Q: What does DFT-PBEsol give for orthorhombic CsNaMg2AsP (space group Imm2, orthorhombic) (remark: doubtful)?
A: The mean electronic dielectric constant ε_∞ is 7.115 and the n_∞ (orientational average) is 2.667.

Q: What does DD-PBE0 give for tetragonal Ga2SiS (space group I-42d, tetragonal)?
A: The computed VBM–CBM gap is 1.86 eV.

Q: What does r²SCAN+rVV10 give for monoclinic PbAtI (space group Cm, monoclinic)?
A: The mean atomic volume is 43.5 Å³/atom.

Task: estimate the DFT-HSE06 result for trigonal Ce2N2Se (space group P-3m1, trigonal) (-3% (0001) biaxial strain).
Answer: a-axis length 3.783 Å, c-axis length 7.081 Å, D_calc 7.326 g/cm^3, mean nearest-neighbor separation 2.409 Å, shortest center-to-vertex distance in the N coordination polyhedron 2.253 Å and longest N bond length in the first coordination shell 2.324 Å
Measurements on unstrained Ce2N2Se (P-3m1) find c = 7.048 Å (single crystal, single-crystal X-ray diffraction).

Q: What does DFT-PBEsol give for cubic K2HgSe (space group Fm-3m, cubic) (remark: without LO-TO splitting)?
A: The highest-frequency Γ mode without LO–TO splitting is 127 1/cm.

Task: estimate the DFT-r2SCAN result for cubic Ca3AsBr3 (space group Pm-3m, cubic).
Answer: mean atomic volume 29.8 Å³/atom

Q: What does DFT-HSE06 give for rhombohedral LaPd2Cd (space group R-3m, rhombohedral)?
A: The heat of formation is -0.83 eV atom⁻¹.

Task: estimate the AM05 result for rhombohedral Hf2Cr3Mn (space group R-3m, rhombohedral).
Answer: mean atomic volume 14.0 Å³/atom

Q: What does rev-vdW-DF2 give for hexagonal LaPtZn (space group P-6m2, hexagonal)?
A: The Debye characteristic temperature from elastic data is 149.2 K.

Task: estimate the TM result for cubic PdAl2 (space group Fm-3m, cubic) (strained +6.75% in shear between [110] and [001]).
Answer: density of states N(E) averaged over approximately E_F ± 0.2 eV 0.386 states/eV per atom, ⟨v_F⟩ 10.29 10⁵ m/s, energy difference ΔE with respect to the unstrained lattice 8.040 meV/atom and shear stress σ_s 2.384 GPa

Task: estimate the DFT-r2SCAN result for hexagonal WC (space group P-6m2).
Answer: mean atomic volume 10.4 Å³/atom
In the lab, it shows a volume of 10.38 Å³/atom (300 K, diffraction).

Task: estimate the DFT-r2SCAN result for tetragonal TiTaN (space group P4/mmm, tetragonal).
Answer: heat of formation -1.22 eV atom⁻¹

Task: estimate the DFT-HSE06 result for cubic Li2SrOsO6 (space group Fm-3m, cubic).
Answer: mean atomic volume 15.1 Å³/atom

Q: What does DFT-PBEsol give for rhombohedral Li2BaMg2Ge2 (space group R-3m, rhombohedral) (remark: doubtful)?
A: The e-ph resistivity at 300 K (I ∥ ab) is 70.43 micro-ohm cm, the phonon contribution to the c-axis resistivity at 300 K is 74.67 micro-ohm cm, the λ_ep is 0.153 and the electronic mean free path ℓ at 300 K is 12.09 nm.

Q: What does optB88-vdW give for ThCr2Si2-type BaZn2P2?
A: The mean atomic volume is 21.4 Å³/atom.
Experiment gives it a volume of 21.37 Å³/atom (diffraction).

Task: estimate the SevenNet-l3i5+D3(BJ) (machine-learned potential) result for tetragonal La3YO4F4 (space group I4mm, tetragonal).
Answer: Voigt–Reuss–Hill shear modulus 43.57 GPa, modulus of elasticity (Hill average) 115.3 GPa, highest Γ-point phonon frequency of the simulation cell 551.3 1/cm, enthalpy of mixing ΔH_mix from the P4/nmm end members YOF and LaOF 11.22 meV/atom, Voigt-Reuss-Hill Poisson ratio ν_VRH 0.323 and speed of sound (longitudinal, polycrystalline) 5.367 km s⁻¹

Q: What does DFT-PBEsol give for Ti2PtPd3 (space group Pmm2)?
A: The bulk resistivity at room temperature is 25.2 micro-ohm cm.

Q: What does SevenNet-l3i5 (machine-learned potential) give for LiSi2P3 (space group Imm2) (+2.25% shear strain between [001] and [100])?
A: The minimum optical phonon frequency ω_min at the Γ point (imaginary modes negative) is 99.71 1/cm.

Q: What does PET-OMat-S (machine-learned potential) give for orthorhombic WAg2 (space group Immm, orthorhombic)?
A: The bulk modulus B_0 is 147 GPa.

Task: estimate the PET-OMat-S (machine-learned potential) result for tetragonal Sr3AlIn2 (space group P4/mmm, tetragonal).
Answer: bulk modulus B_0 30 GPa

Task: estimate the DFT-PBEsol result for cubic HfTi3C4 (space group Pm-3m, cubic).
Answer: minimum optical phonon frequency ω_min at the Γ point (imaginary modes negative) 212.2 1/cm, λ_ep 0.202 and electronic mean free path ℓ at 300 K 19.04 nm

Q: What does HSEsol give for orthorhombic Ti3VNiZn (space group Imm2, orthorhombic) (remark: doubtful: it relaxed to a cell whose proportions differ from the given one's by over 8%)?
A: The density of states N(E) averaged over approximately E_F ± 0.4 eV is 0.584 states/eV per atom and the enthalpy of mixing ΔH_mix from the P4/mmm end members Ti4NiZn and V4NiZn is 63.04 meV/atom.

Q: What does PET-OMAD-S (machine-learned potential) give for rhombohedral LuAlB2O6 (space group R-3, rhombohedral) (remark: without LO-TO splitting)?
A: The highest-frequency Γ mode without LO–TO splitting is 1230 1/cm.

Q: What does DFT (LDA) give for orthorhombic TiGe (space group Cmcm, orthorhombic) (remark: doubtful)?
A: The ⟨v_F⟩ is 2.588 10⁵ m/s.